KTbO₂ [No. 166] | PBEsol, Reuss's bound at 300 K | Reuss bulk modulus at 300 K by PBEsol 80 GPa
wurtzite beryllium oxide [No. 186] | PBEsol, Reuss's bound at 300 K | Reuss bulk modulus at 300 K by PBEsol 207 GPa [measured: bulk modulus = 220 GPa]
PbLu₂Se₄ [No. 36] | PBEsol, Reuss's bound at 300 K | Reuss bulk modulus at 300 K by PBEsol 51.6 GPa
PaPbSb [No. 129] | PBEsol, Reuss's bound at 300 K | Reuss bulk modulus at 300 K by PBEsol 80 GPa
MgMo2O7 [R-3] | PBEsol, Reuss's bound at 300 K | Reuss bulk modulus at 300 K by PBEsol 12 GPa
VRuRhZn [No. 129] | PBEsol, Reuss's bound at 300 K | Reuss bulk modulus at 300 K by PBEsol 236 GPa
magnesium perchlorate (Mg(ClO₄)₂) [No. 14] | PBEsol, Reuss's bound at 300 K | Reuss bulk modulus at 300 K by PBEsol 23.1 GPa
ThUPdPt₅ [No. 123] | PBEsol, Reuss's bound at 300 K | Reuss bulk modulus at 300 K by PBEsol 193.7 GPa
RhNbO₄ [No. 74] | PBEsol, Reuss's bound at 300 K | Reuss bulk modulus at 300 K by PBEsol 202 GPa
3R-silver aluminate | PBEsol, Reuss's bound at 300 K | Reuss bulk modulus at 300 K by PBEsol 159.8 GPa
LaWO₃N [No. 46] | PBEsol, Reuss's bound at 300 K | Reuss bulk modulus at 300 K by PBEsol 106 GPa
AgScTi₂Te₆ [No. 162] | PBEsol, Reuss's bound at 300 K | Reuss bulk modulus at 300 K by PBEsol 41 GPa
Na2CaZn3As4 [Imm2] | PBEsol, Reuss's bound at 300 K | Reuss bulk modulus at 300 K by PBEsol 41.1 GPa
chalcopyrite magnesium silicon arsenide | PBEsol, Reuss's bound at 300 K | Reuss bulk modulus at 300 K by PBEsol 60 GPa
K6Po2Te [I4/mmm] | PBEsol, Reuss's bound at 300 K | Reuss bulk modulus at 300 K by PBEsol 11.9 GPa
NaLiS [No. 129] | PBEsol, Reuss's bound at 300 K | Reuss bulk modulus at 300 K by PBEsol 33.2 GPa
PrAcI₆ [No. 174] | PBEsol, Reuss's bound at 300 K | Reuss bulk modulus at 300 K by PBEsol 21 GPa
Cu₂Mg₂Se₂S [No. 160] | PBEsol, Reuss's bound at 300 K | Reuss bulk modulus at 300 K by PBEsol 72.1 GPa
AgIO3 [P212121] | PBEsol, Reuss's bound at 300 K | Reuss bulk modulus at 300 K by PBEsol 30.3 GPa
UPt₂GaSi [No. 129] | PBEsol, Reuss's bound at 300 K | Reuss bulk modulus at 300 K by PBEsol 159 GPa
LaEuHf₃N₅ [No. 160] | PBEsol, Reuss's bound at 300 K | Reuss bulk modulus at 300 K by PBEsol 197.4 GPa
Mg₁₃TlPb₅ [No. 156] | PBEsol, Reuss's bound at 300 K | Reuss bulk modulus at 300 K by PBEsol 34 GPa
Ba₂Al₆S₁₁ [No. 1] | PBEsol, Reuss's bound at 300 K | Reuss bulk modulus at 300 K by PBEsol 27.3 GPa
KRh₂GeP [No. 62] | PBEsol, Reuss's bound at 300 K | Reuss bulk modulus at 300 K by PBEsol 32 GPa
Sc₂Al [No. 194] | PBEsol, Reuss's bound at 300 K | Reuss bulk modulus at 300 K by PBEsol 71 GPa
Ba₂B₇O₈N₃ [No. 5] | PBEsol, Reuss's bound at 300 K | Reuss bulk modulus at 300 K by PBEsol 42 GPa
LaAgAu [No. 62] | PBEsol, Reuss's bound at 300 K | Reuss bulk modulus at 300 K by PBEsol 79 GPa
PaGe₃ [No. 221] | PBEsol, Reuss's bound at 300 K | Reuss bulk modulus at 300 K by PBEsol 112.4 GPa
magnesium metaborate (MgB₂O₄) [No. 40] | PBEsol, Reuss's bound at 300 K | Reuss bulk modulus at 300 K by PBEsol 165 GPa
strontium molybdate (SrMoO₄) [No. 81] | PBEsol, Reuss's bound at 300 K | Reuss bulk modulus at 300 K by PBEsol 60 GPa [measured: SrMoO4 (I41/a): bulk modulus = 73 GPa (from elastic constants compiled in Landolt-Börnstein)]
ThHfN3 [Pbam] | PBEsol, Reuss's bound at 300 K | Reuss bulk modulus at 300 K by PBEsol 163.2 GPa
Al₃RhO₆ [No. 146] | PBEsol, Reuss's bound at 300 K | Reuss bulk modulus at 300 K by PBEsol 231.8 GPa